First-principles data

- ordered CaSe0.5Te0.5 (R3m): PET-OMAD-S (machine-learned potential) volume per atom 28 Å^3/atom
- galena (PbS) (Fm-3m), -2% biaxial strain in the (111) plane: DFT (PBEsol) lowest ω_opt(Γ) (< 0 if imaginary) 70.15 cm-1
- PbCdF6 (R-3): optPBE-vdW E_form -2.1 eV/atom
- In3AlN4 (P-43m): hybrid DFT (HSE06) calculated minimum direct band gap 1.561 eV
- Cd2Be3STe4 (Cm): DFT (PBEsol) (remark: doubtful) static dielectric constant 11
- ordered W0.5Mo0.5Pt (Pmm2): PET-OMAD-S (machine-learned potential) bulk modulus B 298 GPa
- ordered Zn0.25Cd0.75O (P-43m): PET-MAD-S 1.6 (machine-learned potential) average lattice thermal conductivity at 300 K 11.10 W/(m K), mean κ_lat of the monoisotopic crystal at T = 300 K 11.52 W/(m K)
- Mg4TeO3 (P6_3mc): mBJ harmonic average of the effective mass of holes over crystal directions 1.244 m₀
- BeTe (F-43m), uniaxial [001] strain of +0.5%: PET-MAD-S 1.6 (machine-learned potential) volume per atom 23 Å^3/atom
- BiAu2Ni3 (P-6m2): DFT (r2SCAN) N(E) within ~0.2 eV of EF 0.846 states/eV per atom
- α-V2O5 (Pmmn), under biaxial strain of -3% in the (100) plane: DFT (r2SCAN) volume per atom 12 Å^3/atom; vs lab value: unstrained V2O5 (Pmmn): volume 12.80 Å³/atom (292 K, diffraction)
- Pt3Ba (R-3m), uniaxial [11-20] strain of -3%: MACE-MPA-0 (machine-learned potential) lowest ω_opt(Γ) (< 0 if imaginary) 33.94 cm-1
- VMoSi3Ge (Cm): DFT (r2SCAN) lowest ω_opt(Γ) (< 0 if imaginary) 186.2 cm-1
- Pd3ScMg2 (P4/mmm): HSE12 volume per atom 17 Å^3/atom
- SiC (Cm): HISS calculated band gap 0.0 eV; vs lab value: SiC (6H, P63mc): band gap 3.0 eV (UV-Vis-NIR transmission)
- NiAu2Sr2O2Se2 (I4/mmm): DFT (PBEsol) N(E) within ~0.2 eV of EF 0.587 states/eV per atom, spin polarization P close to the Fermi level -43.14 %